Calculated properties

Ge₃Sb₂S₃Te₃ in Cm, +0.75% biaxial strain in the (100) plane
functional: SevenNet-l3i5 (machine-learned potential)
average volume per atom: 28.9 Å^3/atom

Ruddlesden–Popper Ti₂Sr₃O₇ in I4/mmm, -1% biaxial strain in the (001) plane
functional: DFT-PBE
average volume per atom: 13.0 Å^3/atom
measured: unstrained Ti2Sr3O7 (I4/mmm): volume 12.92 Å³/atom (diffraction)

D022 niobium trialuminide
functional: DFT (LDA)
average volume per atom: 15.3 Å^3/atom

B₂NAs in C2/m
functional: GFN1-xTB (tight binding)
average volume per atom: 10.2 Å^3/atom

AlBN2 in P-6m2, at 4 GPa
functional: PET-MAD-S 1.6+D3(BJ) (machine-learned potential)
average volume per atom: 11.3 Å^3/atom

TiWAl2Co2 in P-4m2
functional: EAM (force field)
average volume per atom: 14.6 Å^3/atom

SnGeSi₂O₈ in Imm2, +1.5% uniaxial strain along [010]
functional: AM05
average volume per atom: 9.5 Å^3/atom

VNbO4 in I41md, no spin
functional: DFT-PBEsol
average volume per atom: 10.6 Å^3/atom

ordered Cd₀.₈Hg₀.₂S in P3m1, +0.8% uniaxial strain along [0001]
functional: Stillinger-Weber (force field)
average volume per atom: 25.0 Å^3/atom

BaLi₂Si₄ in Ima2
functional: DFT-PBE
average volume per atom: 23.3 Å^3/atom

KLaTi2O6 in Amm2, -1% uniaxial strain along [001]
functional: MACE-MPA-0+D3(BJ) (machine-learned potential)
remark: doubtful
average volume per atom: 11.9 Å^3/atom

Sn₂Cu₂La in P4/nmm
functional: PET-MAD-S 1.6 (machine-learned potential)
average volume per atom: 21.3 Å^3/atom
measured: volume 20.94 Å³/atom (diffraction)

ZrWO5 in I4mm
functional: DFT-r2SCAN
average volume per atom: 19.5 Å^3/atom

Al₃Ga₃As₅Sb in Cm
functional: DFT-r2SCAN
average volume per atom: 23.8 Å^3/atom

GaB₂N₂As in P3m1
functional: DFT (LDA)
average volume per atom: 10.2 Å^3/atom

WTa₃S₈ in Imm2, -2.4% biaxial strain in the (010) plane
functional: PBE+D3(BJ)
average volume per atom: 17.4 Å^3/atom